DFT results

CuAgB2S2Se2 (space group C2), -0.8% biaxial strain in the (010) plane by PBEsol => V/N 16.0 Å^3/atom
ScCuNiSn (space group F-43m) by WC => V/N 15.2 Å^3/atom
Cs2PtH2 (space group I4/mmm) by HSE06 => V/N 27.1 Å^3/atom
MgScAuPt (space group P4mm) by TM => V/N 17.4 Å^3/atom
Ti2SnPtSe8 (space group P2/m) by vdW-DF => V/N 25.9 Å^3/atom
Ca2Ag2SeTeF2 (space group P4mm) by HSE06 => V/N 19.8 Å^3/atom
TiMo2Si2C5 (space group R3m) by HSE06 => V/N 11.6 Å^3/atom
SrO2 (strontium peroxide) (space group C2/c), ε_biax = -1.5% in the (001) plane by PET-OMat-S (machine-learned potential) => V/N 15.4 Å^3/atom [expt.: unstrained SrO2 (I4/mmm): volume 13.76 Å³/atom (diffraction)]
Ca4N2BrI (space group R-3m) by r2SCANh => V/N 21.5 Å^3/atom
BaMgIn3 (space group I-4m2), ε_biax = +0.5% in the (001) plane by HSE06 => V/N 29.8 Å^3/atom
YInW2O8 (space group P-3m1) by HSE06 => V/N 20.0 Å^3/atom
Ge3H12GaN (space group R3m) by HSE06+D3 => V/N 12.9 Å^3/atom
Sc2SiO5 (scandium oxyorthosilicate) (space group Cmc21) by MACE-MPA-0 (machine-learned potential) => V/N 11.8 Å^3/atom
AgAlSe2O8 (space group C2/m) by PBEsol => V/N 13.2 Å^3/atom
Y3SeS2 (space group P-3m1) by GAM => V/N 22.7 Å^3/atom
Mo6RuAl (space group Pm-3) by PBEsol => V/N 15.0 Å^3/atom
reidite (ZrSiO4) (space group I41/a), at 15 GPa by PET-MAD-S 1.6 (machine-learned potential) => V/N 9.3 Å^3/atom [expt.: ZrSiO4 (I41/a) at ambient pressure: volume 10.09 Å³/atom (diffraction)]
LaYMn2Co2P4 (space group C222) by HSE06 => V/N 14.4 Å^3/atom
In2GaAl2As5 (space group I-4m2) by PBEsol => V/N 24.9 Å^3/atom
Mg2AuAg (space group Fm-3m) by PBEsol => V/N 17.4 Å^3/atom
BaLaS2F (space group P4/nmm), -1% biaxial strain in the (100) plane by PET-OMat-S (machine-learned potential) => V/N 26.2 Å^3/atom
Cu2GaAlOSe3 (space group P1) by PBEsol => V/N 18.2 Å^3/atom
AgGaGeSe4 (space group I-4), +2.4% strain applied along the [100] axis by HSE06 => V/N 26.0 Å^3/atom
NbRuSi2 (space group P4/nmm) by HSE06 => V/N 14.8 Å^3/atom
HgTe (mercury telluride) (space group F-43m), at a pressure of 2 GPa by PBEsol => V/N 33.2 Å^3/atom [expt.: HgTe (F-43m) at ambient pressure: volume 33.70 Å³/atom (diffraction)]
ZrGeO4 (space group I41md) by PBEsol => V/N 11.1 Å^3/atom [expt.: ZrGeO4 (I41/a): volume 10.41 Å³/atom (diffraction)]
MgNb2O6 (magnesium niobate) (space group C2/m) by MACE-MPA-0 (machine-learned potential) => V/N 13.0 Å^3/atom [expt.: MgNb2O6 (Pbcn): volume 11.31 Å³/atom (diffraction)]
NbAs2 (niobium diarsenide) (space group C2/m) by r2SCAN => V/N 18.2 Å^3/atom [expt.: volume 18.01 Å³/atom (295 K, diffraction)]
TiFeB2 (space group Amm2) by MS-B86bl => V/N 9.3 Å^3/atom
rutile iridium oxide, +3% strain applied along the [001] axis by MS-B86bl => V/N 10.9 Å^3/atom [expt.: unstrained IrO2 (P42/mnm): volume 10.68 Å³/atom (diffraction)]
BaAgGe3 (space group I4mm) by optB88-vdW => V/N 23.5 Å^3/atom
CdZn5Se3Te3 (space group P3m1) by PBEsol => V/N 26.0 Å^3/atom